DFT results

Q: What does LAK give for tetragonal germanium dioxide?
A: The formation energy is -1.9 eV/atom.
When GeO2 (P42/mnm) is measured, the formation enthalpy is -580 kJ/mol (tetragonal, 298 K).

Q: What does HSE06 hybrid DFT give for tetragonal magnesium boron nitride (P4/mmm, no. 123)?
A: The calculated band gap is 1.3 eV.

Task: estimate the PET-OMat-S (machine-learned potential) result for trigonal CdZn<sub>2</sub>S<sub>2</sub>Te (P3m1, no. 156).
Answer: formation energy -0.6 eV/atom

Q: What does optB86b-vdW give for tetragonal YTiNb<sub>2</sub>Ge<sub>2</sub> (P4mm, no. 99)?
A: The formation energy is -0.6 eV/atom.

Q: What does DFT (PBEsol) give for hexagonal MoPt<sub>5</sub> (P-62m, no. 189)?
A: The calculated band gap is 0.0 eV.

Q: What does DFT (PBEsol) give for Mg2Rh3In (Cmmm)?
A: The lowest optical phonon at the zone centre (negative if imaginary) is 79.40 cm⁻¹.

Q: What does r2SCAN meta-GGA give for monoclinic Ba<sub>2</sub>Cu<sub>2</sub>Cd<sub>2</sub>S<sub>5</sub> (C2/m, no. 12) (uniaxial [001] strain of -1%)?
A: The energy relative to the unstrained cell is 0.465 meV/atom and the uniaxial stress, positive in tension is -0.655 GPa.

Q: What does GAM give for NiAs-type IrSn (P63/mmc) (at 3 GPa)?
A: The lowest optical phonon at the zone centre (negative if imaginary) is 107.2 cm⁻¹.

Q: What does PET-OMat-S (machine-learned potential) give for tetragonal FeAlGe (P4/nmm, no. 129) (applied [110]–[001] shear of +6.75%) (remark: without LO-TO splitting)?
A: The highest zone-center phonon is 341 cm-1.

Task: estimate the r2SCAN meta-GGA result for cubic ZrPtSi (F-43m, no. 216) (remark: without LO-TO splitting).
Answer: highest zone-center phonon 264 cm-1

Task: estimate the HSE06 hybrid DFT result for hexagonal ordered Mg<sub>0.5</sub>Zn<sub>0.5</sub>O (P-6m2, no. 187).
Answer: calculated smallest direct gap 3.649 eV
In the lab, Mg0.5Zn0.5O (alloy, P63mc) shows a band gap of 4.5 eV (film).

Task: estimate the HSE03 result for monoclinic BiSbTe<sub>2</sub>S (P2/m, no. 10).
Answer: calculated band gap 0.5 eV

Q: What does SCAN give for orthorhombic Ti<sub>3</sub>TaSi<sub>2</sub> (Cmmm, no. 65)?
A: The calculated band gap is 0.0 eV.

Q: What does HISS give for orthorhombic NbW<sub>2</sub>C<sub>2</sub>N (Amm2, no. 38)?
A: The elastic Debye temperature is 726.4 K.

Q: What does DFT (PBEsol) give for orthorhombic CoGaAl<sub>2</sub> (Cmcm, no. 63)?
A: The formation energy is -0.3 eV/atom.

Task: estimate the r2SCAN meta-GGA result for hexagonal niobium diboride (P6<sub>3</sub>/mmc, no. 194).
Answer: density of states within about 0.4 eV of the Fermi level 0.119 states/eV per atom

Task: estimate the HSE06 hybrid DFT result for cubic LiAgIn<sub>2</sub> (Fm-3m, no. 225) (remark: without LO-TO splitting).
Answer: highest zone-center phonon 251 cm-1

Task: estimate the PET-OMat-S (machine-learned potential) result for Ta2WMo3 (P4/mmm).
Answer: shear modulus (Hill average) 87.33 GPa, Young's modulus (Hill average) 233.7 GPa, elastic constant C11 397.5 GPa, elastic constant C12 163.4 GPa, elastic constant C13 162.1 GPa and elastic constant C33 391.2 GPa

Q: What does DD-RSH-CAM+SOC give for In3GaSe2S2 (R3m) (+1.5% uniaxial strain along [11-20])?
A: The calculated smallest direct gap is 1.639 eV.

Q: What does PET-OMat-S (machine-learned potential) give for tetragonal NbRh<sub>2</sub>Al<sub>3</sub> (P4/mmm, no. 123)?
A: The bulk modulus is 167 GPa.

Q: What does optPBE-vdW give for trigonal LaZrCo<sub>2</sub>Ge<sub>2</sub> (P-3m1, no. 164)?
A: The formation energy is -0.7 eV/atom.

Task: estimate the GW (G0W0@PBEsol) result for orthorhombic PbHgS<sub>2</sub> (Pmc2<sub>1</sub>, no. 26).
Answer: calculated band gap 1.7 eV

Task: estimate the DFT (PBEsol) result for rhombohedral ordered In<sub>0.4</sub>Al<sub>0.6</sub>P<sub>0.8</sub>Sb<sub>0.2</sub> (R3m, no. 160) ((11-20) in-plane biaxial strain of +2%).
Answer: calculated band gap 0.2 eV

Q: What does DFT (PBEsol) give for B19 TiAu (Pmma) (+1% biaxial strain in the (001) plane)?
A: The mean Fermi velocity is 3.115 10⁵ m/s, the spin polarisation near the Fermi level is 10.44 %, the largest spin moment on one atom is 0.464 μB, the energy relative to the unstrained cell is 2.553 meV/atom and the mean in-plane stress, positive in tension is 2.284 GPa.
Experimentally, unstrained TiAu (orthorhombic Pmma) has an ordered moment of 0.15 μB (for Ti, neutron diffraction).

Q: What does HSE06 hybrid DFT give for tetragonal CaCdF<sub>4</sub> (I4<sub>1</sub>/amd, no. 141) (using the CaZnF<sub>4</sub> cell parameters)?
A: The calculated band gap is 6.7 eV.

Q: What does DFT (PBEsol) give for tetragonal Zr<sub>2</sub>HfGeO<sub>8</sub> (I-4, no. 82)?
A: The formation energy is -3.1 eV/atom.

Task: estimate the r2SCAN meta-GGA result for trigonal lanthanum yttrium oxide (P-3m1, no. 164).
Answer: lowest optical phonon at the zone centre (negative if imaginary) 71.68 cm⁻¹, mean lattice thermal conductivity at 300 K 3.070 W/(m K), lattice thermal conductivity across the c axis at 300 K 3.117 W/(m K), lattice thermal conductivity along the c axis at 300 K 2.977 W/(m K) and mean lattice thermal conductivity at 300 K with a single isotope of each element 3.071 W/(m K)

Q: What does HSE06+D3 give for tetragonal NaH<sub>4</sub>WNS<sub>4</sub> (I-4, no. 82)?
A: The volume is 19 Å³/atom.

Q: What does DFT (PBEsol) give for Ga4N2PAs (I-42m)?
A: The volume is 16 Å³/atom.

Q: What does r2SCAN+D3(BJ) give for rhombohedral ordered Ga<sub>0.8</sub>Al<sub>0.2</sub>N (R3m, no. 160)?
A: The hole mass (harmonic mean over directions) is 0.494 m_e.

Q: What does rSCAN give for CaLiAl (P-62m) (remark: doubtful)?
A: The density of states within about 0.2 eV of the Fermi level is 0.944 states/eV per atom.

Task: estimate the DFT (PBEsol) result for monoclinic Zr<sub>4</sub>V<sub>3</sub>CrGe<sub>4</sub> (C2/m, no. 12).
Answer: transverse speed of sound in a polycrystal 3.389 km/s and elastic Debye temperature 443.7 K